First-principles data

SCAN+rVV10 predicts that B4Fe2Ti (space group Immm) (remark: doubtful: it includes the strain energy of another functional's geometry) has a formation energy from the elements of -0.60 eV per atom.

SevenNet-0 (machine-learned potential) gives Mo4Co2NiAg (space group Pmm2) a formation energy from the elements of 0.16 eV per atom.

r²SCAN gives As4Ga5InP2 (space group Pm) (biaxial ε∥ = +2.4%, (001) plane) a cell volume per atom of 23.6 Å3/atom.

MACE-MPA-0 (machine-learned potential) gives MnPdPt2Ru8 (space group Amm2) (remark: not the ground state) a lowest q = 0 optical phonon frequency ν_opt (minus sign if imaginary) of 91.87 cm-1.

GGA-PBEsol gives Be2Cd4HgMgTe8 (space group Imm2) (applied [001]–[010] shear of +2.4%) an electron band mass of 0.09 m0.

EAM (force field) predicts that Ag6AlCo (space group P4/mmm) (remark: not the ground state) has a Voigt–Reuss–Hill shear modulus of 38.43 GPa, a Hill Young's modulus EH of 103.4 GPa, a single-crystal elastic constant C11 of 142.6 GPa, a single-crystal elastic constant C12 of 96.79 GPa, a single-crystal elastic constant C13 of 96.68 GPa and a single-crystal elastic constant C33 of 139.1 GPa.

GGA-PBEsol gives B1 NSc (biaxial ε∥ = +1%, (001) plane) a cell volume per atom of 11.4 Å3/atom. As measured, unstrained NSc (Fm-3m) has a volume of 10.94 Å³/atom (diffraction).

rev-vdW-DF2 predicts that Pt3SSe3Te2 (space group Cm) has a calculated energy band gap of 0.00 eV.